Calculated properties

According to PET-OMAD-S (machine-learned potential), thortveitite-type indium germanate [C2/m, No. 12] has a volume per atom of 13.0 Å^3/atom. In experiments on it, the volume is 12.73 Å³/atom (300 K, diffraction).
According to rigid-ion Morse (force field), barium germanate [P6₃mc, No. 186] (remark: doubtful) has a volume per atom of 14.7 Å^3/atom.
At the PBE level, B₂NP [Cm, No. 8] shows a volume per atom of 9.8 Å^3/atom.
According to PBEsol, Al₄HfTiO₁₀ [Amm2, No. 38] (-2.4% biaxial strain in the (001) plane) has a volume per atom of 10.3 Å^3/atom.
According to PET-OMAD-S (machine-learned potential), Ti₂MoCN₂ [Imm2, No. 44] has a volume per atom of 9.7 Å^3/atom.
At the PBE+D3(BJ) level, TaWSSe₃ [P3m1, No. 156] (-1% uniaxial strain along [11-20]) shows a volume per atom of 19.8 Å^3/atom.
According to LDA, CdZnSSe [P3m1] has a volume per atom of 22.5 Å^3/atom.
According to MEAM (force field), rock salt titanium carbide (+0.75% biaxial strain in the (001) plane) has a volume per atom of 10.9 Å^3/atom. Experimentally, unstrained TiC (Fm-3m) has a volume of 10.13 Å³/atom (diffraction).
According to SevenNet-l3i5 (machine-learned potential), Ba3Ti2SnO9 [Cmmm] has a volume per atom of 13.6 Å^3/atom.
According to PBEsol, NaAg3O2 [R-3m] (at 7.5 GPa) has a volume per atom of 16.1 Å^3/atom. Measurements on NaAg3O2 (Ibam) at ambient pressure find a volume of 16.00 Å³/atom (diffraction).
According to vdW-DF, Ge₄SSe₃ [P4/mmm, No. 123] has a volume per atom of 24.6 Å^3/atom.
At the revPBE level, InSn [P6₃/mmc, No. 194] shows a volume per atom of 31.0 Å^3/atom.
According to PBE, TiFeCoPt [P4mm] (+1% uniaxial strain along [110]) has a volume per atom of 13.7 Å^3/atom.
At the PET-OMat-S (machine-learned potential) level, rhombohedral bismuth ferrite (at 2.5 GPa) shows a volume per atom of 12.6 Å^3/atom. In experiments on BiFeO3 (R3c) at ambient pressure, the volume is 12.47 Å³/atom (295 K, diffraction).
According to PBE+D3(BJ), Al₄TeSe₂S [P3m1, No. 156] has a volume per atom of 25.2 Å^3/atom.
According to PBE, PbHfO2F2 [R3m] has a volume per atom of 14.3 Å^3/atom.
At the PBE level, BiTiO₃ [R3m, No. 160] shows a volume per atom of 12.9 Å^3/atom.
At the LDA level, Mo₄Te₃ [R3̄m, No. 166] shows a volume per atom of 19.3 Å^3/atom.
At the r2SCAN+SOC level, In₄P₂AsSb [R3m, No. 160] shows a volume per atom of 28.7 Å^3/atom.
At the rSCAN level, Sn₃C₂Ge [Cm, No. 8] shows a volume per atom of 19.6 Å^3/atom.
According to PET-OMAD-S (machine-learned potential), lanthanum dititanate pyrochlore has a volume per atom of 12.8 Å^3/atom. When La2Ti2O7 (P21) is measured, the volume is 12.65 Å³/atom (diffraction).
At the r2SCAN level, Al₄As₃Sb [Amm2, No. 38] shows a volume per atom of 24.5 Å^3/atom.
At the PBEsol level, Sn5SSe4 [R-3m] (-0.5% biaxial strain in the (0001) plane) shows a volume per atom of 25.6 Å^3/atom.
At the PET-OMAD-S (machine-learned potential) level, TaVN [P3m1] shows a volume per atom of 11.7 Å^3/atom.